WC run on ceria (CeO2) (space group Fm-3m), +1.5% shear strain between [001] and [110] finished: calculated minimum direct band gap = 2.028 eV; vs measured: unstrained CeO2 (cubic fluorite, Fm-3m): smallest direct gap 3.27 eV (powder, UV-vis absorption)
r2SCAN run on GeS2 (space group #92) finished: ΔEf = -0.36 eV atom⁻¹; vs measured: GeS2 (phase not stated): formation enthalpy -125.4 kJ/mol (298 K)
PBEsol+DMFT run on CaRuO4 (space group #88), (001)-plane biaxial strain: -1% finished: calculated bandgap energy = 0.00 eV
r2SCAN run on Pd2Ni (space group #139), uniaxial strain ∥ [001]: +3% finished: cell parameter a = 2.711 angstrom, c lattice constant = 11.19 angstrom, density = 10.96 g/cc, average nearest-neighbor distance = 2.597 angstrom, d_min(Pd–first shell) = 2.597 angstrom, longest Pd bond length in the first coordination shell = 2.837 angstrom
PBEsol run on CuPt-ordered Ga0.5Al0.5As finished: C33 = 144.2 GPa, C44 = 32.84 GPa, Poisson's ratio (Hill) = 0.256, theoretical Vickers hardness (Hv, empirical model) = 5.750 GPa, polycrystalline longitudinal sound velocity = 5.141 km s⁻¹, transverse elastic wave velocity in the polycrystal = 2.946 km s⁻¹
HSE06 run on ZrVGa (space group #139) finished: volume = 17.1 Å3/atom
MACE-MPA-0 (machine-learned potential) run on BaAg2SnS4 (space group #23), -3.6% [010] uniaxial strain, lateral dimensions fixed finished: lowest Γ-point phonon frequency excluding acoustic modes (imaginary reported as negative) = 44.93 cm^-1
N12 run on Heusler Co2MnGa (space group Fm-3m), -2% biaxial strain in the (111) plane finished: volume = 10.9 Å3/atom